Simulation summary

| formula | symmetry | case | experiment | functional | remark | result |
|---|---|---|---|---|---|---|
| Ni31Ga | I4/mmm, tetragonal | - | - | r²SCAN | - | E_f -0.03 eV/atom |
| NaInS2 | I-42d, tetragonal | - | - | evGW0 from r2SCAN | - | evGW0 direct band gap 3.86 eV |
| (101)-oriented SmZn12 surface | I4/mmm, tetragonal | - | - | RPBE | relaxed again to a volume 9% larger than its try's | RPBE ΔE_ads(*H) 0.08 eV |
| Zr3AlC | Cmcm, orthorhombic | dilute Ge impurity | - | r²SCAN | - | solution energy of Ge -2.26 eV; heat of solution of germanium at its solubility limit 0.10 eV; change in supercell volume due to one Ge atom -3.2 Å³ |
| (021)-oriented Ca2BeP2 surface | Cmc21, orthorhombic | - | - | r²SCAN | may be polar | surface energy σ 0.97 J/m² |
| Lu3Ga5O12 | Ia-3d, cubic | - | optical gap = 5.53 eV (295 K, absorption onset) | HSE06 | - | calculated E_g^dir 5.21 eV |
| LaPd3S4 | Pm-3n, cubic | - | - | r²SCAN | - | net spin moment 0.00 Bohr magnetons per atom |
| CdSiP2 | I-42d, tetragonal | - | - | the study of doping limits (r2SCAN, against HSE06's band edges) | - | lowest Fermi level attainable by p-type doping, referenced to the VBM -0.07 eV; n-type Fermi-level limit below E_C -0.09 eV; doping limit (lesser of n-type and p-type) -0.09 eV |
| Mg6Cu2In | P-62m, hexagonal | - | - | r²SCAN | - | calculated electronic band gap 0.00 eV |
| NiAs-type PtSb | P63/mmc, hexagonal | - | - | r2SCAN+rVV10 | - | mass per unit volume 12.74 g/cm3; E_hull (compound itself excluded from the hull) 12 meV/atom; E_coh 4.88 eV/atom; DOS at the Fermi level 0.44 per eV per atom |
| Zr7GeO16 | P1, triclinic | - | - | r²SCAN | - | cell volume per atom 11.6 Å³ per atom |
| (103)-oriented ThWSi2 surface | Pnma, orthorhombic | - | - | r2SCAN+rVV10 | - | surface energy σ 2.00 J/m² |
| AgCd2AlS4 | I-42m, tetragonal | - | - | r2SCAN+rVV10 | - | compression modulus 67 GPa |
| NiPdSi2 | P21/m | dilute As solute | - | r²SCAN | - | solution energy of As 0.49 eV; heat of solution of arsenic at its solubility limit 0.65 eV; change in supercell volume due to one As atom 4.1 Å³ |
| GaAl4Sb5 | Imm2, orthorhombic | - | Al0.8Ga0.2Sb (alloy, F-43m): band gap = 1.49 eV (300 K, cast ingot, p-type 8.6e17 to 2.8e18 cm-3, optical) | HSE06+D3 | - | calculated E_g^dir 1.79 eV; calculated E_g^SOC 1.35 eV; mass per unit volume 4.65 g/cm3; E_hull (compound itself excluded from the hull) 2 meV/atom |
| LaCoGe2 | Cmcm | - | - | r²SCAN | - | compression modulus 93 GPa |
| TiGeSb | P4/nmm | (001) surface | - | RPA, on RPBE's structures | - | adsorption energy of CO in the random phase approximation -0.34 eV |
| TaMnPt2 | P4/mmm, tetragonal | - | - | r²SCAN | - | compression modulus 212 GPa |
| TiO(SO4) | Pnma, orthorhombic | - | - | r²SCAN | - | net spin moment 0.00 Bohr magnetons per atom |
| V2B | I4/mcm, tetragonal | - | - | r²SCAN | - | cell volume per atom 10.4 Å³ per atom |
| CrSb7As24Te48 | Cm, monoclinic | - | - | r2SCAN+rVV10 | - | compression modulus 23 GPa |
| Mg8Cd16Zn7MnSe32 | I-4, tetragonal | - | - | r2SCAN+rVV10 | - | cell volume per atom 26.3 Å³ per atom |
| (11-20)-oriented ZnAlSbTe surface | R3m, rhombohedral | - | - | r2SCAN+rVV10 | - | electron affinity E_ea calculated with a semilocal XC functional 3.52 eV; semilocal IP 5.15 eV |
| Hf3NiO | Cmcm, orthorhombic | - | - | r²SCAN | - | E_f -1.36 eV/atom |